AuBeScSe3 [P-3m1] by HSE06 hybrid DFT -> theoretical band-gap energy 1.5 eV
F3K2O2V [Pnma] by r2SCAN+rVV10 -> heat of formation -3.0 eV per atom
BaCdCs2Sb2 [Pmc21], temperature: 300 by r2SCAN+rVV10 -> four-phonon contribution to the total scattering rate of heat-carrying phonons at 300 K (BTE, r2SCAN) 10 %, cutoff MFP giving half of the total lattice thermal conductivity at 300 K by the BTE with the r2SCAN meta-GGA 12.1 nm
Ge7LaRh2 [Cmmm] by r2SCAN meta-GGA -> volumetric mass density 7.13 g/cc, energy above the convex hull of competing phases 130 meV/atom, E_coh per atom 4.58 eV per atom, Fermi-level density of states 0.29 per eV per atom
L12 lanthanum tristannide by r2SCAN, at 300 K with vibrations -> vibrationally corrected r²SCAN volume at 300 K 28.18 Å^3/atom [experiment: volume = 27.17 Å³/atom (diffraction)]
zabuyelite (lithium carbonate) by r2SCAN, of the electrons alone, at long wavelengths -> RI 1.528, birefringence magnitude 0.142 [experiment: refractive index = 1.43 (monoclinic, at 589 nm, lower of two listed values)]
Co3RhGe4 [R3] by r2SCAN meta-GGA -> √⟨v_F²⟩ 1.70 10⁵ m/s
As3CsO6Sn [R3] by r2SCAN meta-GGA -> conduction-band effective mass 1.56 mₑ